Calculated properties

intermetallic LaScCuNi3 (space group P3m1) was studied in r2SCAN, where its ΔE_f equals -0.3 eV/atom.

Within rev-vdW-DF2, the (11-20) surface plane of molybdenum aluminum nitride MoAlN2 (space group P3m1) (film thickness 9.0 Å) (remark: doubtful: it includes the strain energy of another functional's geometry) is found to have a surface energy of 1.4 J m⁻².

Within r2SCAN+rVV10, the (11-20) CuOSSc surface (space group R-3m) (film thickness 9.0 Å) is found to have a conduction band minimum below the vacuum level of 3.7 eV.

A sheet of In3GaSe3S (space group Pm) (1 layer) was studied in LDA (remark: doubtful), where its ionization energy equals 6.0 eV.

ordered CuAl0.75Ga0.25O2 (space group C2/m) was studied in PBEsol, where its average electron effective mass equals 0.60 m_e.

Within r2SCAN+SOC, the (11-20) surface plane of indium tin antimonide InSnSb (space group P3m1) (film thickness 4.3 Å) is found to have a DOS near E_F (about ±0.2 eV) of 0.169 states/eV per atom.

pyrochlore cadmium pyrotantalate was studied in PBEsol, where its average volume per atom equals 13 A^3/atom. In the lab, Cd2Ta2O7 (Fd-3m) shows a volume of 12.71 Å³/atom (diffraction).

Fe at the Ir position (FeIr) in magnesium iridium indium oxide Mg2IrInO6 (space group R3) (sublattice concentration 1/4) was studied in r2SCAN+rVV10 (remark: not the ground state), where its net spin magnetization integrated over the cell equals 9 μB and its maximum site-projected spin moment equals 2.484 μB.